Compound & Symmetry & System & experimental value & Theory & Calculated band gap [eV] \\
\hline
tetragonal Al$_2$Pd$_4$La & I4/mmm, No. 139 & - & - & HSE & 0.00 \\
hexagonal Hf$_2$S(11-20) surface & P6$_3$/mmc, No. 194 & film thickness 10.0 Å & - & HSE & 0.00 \\
orthorhombic B$_2$NP & Pmc2$_1$, No. 26 & - & - & PBEsol+D3(BJ) & 0.75 \\
Be2ZnSe3 & Cc & (010) surface, 16.9 Å film & - & HSEsol & 3.28 \\
Mg5STe4 & Imm2 & - & - & r²SCAN & 2.61 \\
monoclinic Mo$_2$STe$_3$ & C2/m, No. 12 & freestanding sheet, N = 4 layers & - & r²SCAN & 0.66 \\
tetragonal Al$_4$Pd$_5$Ta(1 0 1) surface & P4/mmm, No. 123 & film thickness 5.8 Å & - & HSE & 0.00 \\
Zr3WN6 & Cmc21 & - & - & HSE & 2.65 \\
orthorhombic PtScMg(0 0 1) surface & Pnma, No. 62 & film thickness 8.3 Å & - & r2SCAN+SOC & 0.00 \\
InGaAl10Sb2As10 & Fmm2 & - & - & TASK & 1.72 \\
orthorhombic AuBa$_2$Se(0 1 0) surface & Pmmn, No. 59 & film thickness 13.1 Å & - & HSE & 0.00 \\
tetragonal ZnPt$_5$Rh$_4$(1 1 0) surface & P4/mmm, No. 123 & film thickness 7.7 Å & - & r2SCAN+SOC & 0.00 \\
AuCu3-type Tl$_3$Y(1 1 1) surface & - & film thickness 5.4 Å & bulk Tl3Y (L1_2, Pm-3m): band gap = 0 eV (a metal, no gap) & GGA-PBEsol & 0.00 \\
orthorhombic BiF$_2$Cl & Cmcm, No. 63 & - & - & vdW-DF3-opt1 & 3.28 \\
tetragonal Bi$_2$Pd$_4$Sr(0 0 1) surface & P4$_2$/mnm, No. 136 & film thickness 10.9 Å & - & r²SCAN & 0.00 \\
orthorhombic Sn$_2$SSe$_3$ & Pmn2$_1$, No. 31 & freestanding sheet, N = 2 layers & - & HSE06+D3 & 1.48 \\
RhPt4Al5 & P4/m & (101) surface, 11.3 Å film & - & HISS & 0.00 \\
AgAl & - & (100) film, about 9 Å thick ({110} on the underlying cubic axes), with Sn for the outermost Al & - & LDA & 0.00 \\
orthorhombic Pd$_4$Ni$_3$La$_2$ & Fmmm, No. 69 & - & - & HSE12s & 0.00 \\
tetragonal Ba$_4$Se$_3$Te & I4/mmm, No. 139 & - & - & HSE & 2.65 \\
hexagonal PtSrAs(11-20) surface & P-6m2, No. 187 & film thickness 10.6 Å & bulk PtSrAs (P63/mmc): band gap = 0 eV (a metal, no gap) & r²SCAN & 0.00 \\
tetragonal AuMoTi$_2$(1 1 0) surface & P4/mmm, No. 123 & film thickness 11.3 Å & - & mBEEF & 0.00 \\
orthorhombic TlRbCsCl$_5$ & Imm2, No. 44 & - & - & HSE & 3.56 \\
hexagonal Nb$_2$ScB$_6$(10-10) surface & P6/mmm, No. 191 & film thickness 18.6 Å & - & EV93 & 0.00 \\
Sn3O4 & Pbam & (100) surface, 10.9 Å film & Sn3O4 (phase not stated): optical gap = 2.62 eV (hydrothermally grown microspheres) & GW (G₀W₀@r2SCAN) & 2.33 \\
Ni5Si & P-62m & (10-10) surface, 3.7 Å film & - & HSE & 0.00 \\
ZnAl3 & P4/mmm & (110) surface, 10.0 Å film & - & HISS & 0.00 \\
rhombohedral VTiZr$_2$C$_4$(11-20) surface & R3m, No. 160 & film thickness 4.7 Å & - & HSE & 0.00 \\
Al2BP3 & Imm2 & - & - & HSE & 1.55 \\
orthorhombic Sn$_3$Ti$_3$ZrHf$_2$ & Amm2, No. 38 & - & - & HSE & 0.00 \\
monoclinic MoZnF$_6$ & C2/m, No. 12 & freestanding sheet, N = 2 layers & - & HLE17 & 0.60 \\
Pb2SnSeTe2 & P3m1 & (11-20) surface, 6.7 Å film & - & HSE & 0.94 \\